Calculated properties

According to HSE06, AgZnInSe3 (P1) has a theoretical energy band gap of 0.94 eV.
According to r²SCAN, CdBi4Sb4Se (R3m) has a volume per atom of 41.4 Å³/atom.
At the r²SCAN level, Mg8Cu2AlZn (P422) (+1% uniaxial strain along [001]) shows a N(E) within ~0.4 eV of EF of 0.339 states/eV per atom, an E_strain of 0.620 meV per atom and a uniaxial stress (+ tensile, − compressive) of 0.999 GPa.
At the r2SCAN+D3(BJ)-ATM level, KNaO (P4/nmm) shows a low-frequency dielectric constant of 10.7.
According to HSE06, FrBaF3 (R3c) has a theoretical energy band gap of 7.21 eV.
According to PBEsol, SnTi3CGe3 (P3m1) (remark: without LO-TO splitting) has a highest-frequency Γ mode without LO–TO splitting of 725 cm-1.
According to PBEsol, K2RbSc3Te6 (Cm) has a frequency of the lowest Γ-point optical mode (negative values denote imaginary frequencies) of 63.58 cm-1.
At the PET-OMat-S (machine-learned potential) level, Mg3HgS4 (Cmmm) shows a volume per atom of 19.0 Å³/atom.
According to HSE06, La2Sb (P4/nmm) has a volume per atom of 33.3 Å³/atom. As measured, La2Sb (I4/mmm) has a volume of 32.32 Å³/atom (diffraction).
At the WC level, AgGaSn2 (P4/mmm) shows a N(E) within ~0.2 eV of EF of 0.363 states/eV per atom.
According to PBEsol+SOC, MgHfSe3 (R-3) has a hole conductivity effective mass (directional harmonic mean) of 0.330 m_e.
According to HSE06, InNbO4 (F-43m) has a formation energy of -2.18 eV atom⁻¹.
At the PBEsol level, NbMo2C2N (Amm2) shows a formation energy of -0.52 eV atom⁻¹.
At the PBEsol level, CsScCdI6 (P312) shows a theoretical energy band gap of 2.08 eV.
At the r2SCAN+rVV10 level, WF5 (C2/c) (+1.2% biaxial strain in the (001) plane) shows a volume per atom of 13.5 Å³/atom.
According to r²SCAN, WMoRuPt (Ama2) (on the lattice of NbMoRuPt) has a theoretical energy band gap of 0.00 eV.
At the PBEsol level, MgSnP2 (I-42d) shows a volume per atom of 24.8 Å³/atom.
According to r²SCAN, InAl2GaP4 (Pmm2) has a mean clamped-ion dielectric constant of 8.366 and a directionally averaged long-wavelength refractive index of 2.892.
At the LDA level, LaCoAl4Ge2 (R-3m) (remark: doubtful: it includes the strain energy of another functional's geometry) shows a formation energy of -0.48 eV atom⁻¹.
At the r²SCAN level, MAX-phase Zr2InN (-0.75% biaxial strain in the (0001) plane) shows an ε⊥ (normal to the (0001) plane) of 0.619 %.
According to r²SCAN, InGa2Al2Sb5 (Imm2) has a theoretical energy band gap of 0.82 eV.
According to vdW-DF2, KSrBi (F-43m) has a Poisson's ratio (Hill) of 0.264, a longitudinal sound speed in the polycrystalline material of 2.835 km s⁻¹, an isotropic aggregate VS of 1.605 km s⁻¹ and a θD from elastic constants of 147.0 K.
At the PBEsol level, Pt2Cu3Ni3 (Fmmm) shows a N(E) within ~0.4 eV of EF of 1.359 states/eV per atom, a spin polarisation near the Fermi level of -17.34 %, a G_VRH of 80.22 GPa, a Young's modulus (Voigt–Reuss–Hill average) of 214.4 GPa, a frequency of the highest optical mode at Γ in the computed cell of 275.5 cm-1 and a largest atomic spin magnetic moment of 0.376 Bohr magnetons.
At the PBEsol level, MgZnO2 (R3m) (-1.5% uniaxial strain along [11-20]) shows an E_strain of 1.073 meV per atom and a uniaxial stress (+ tensile, − compressive) of -1.865 GPa.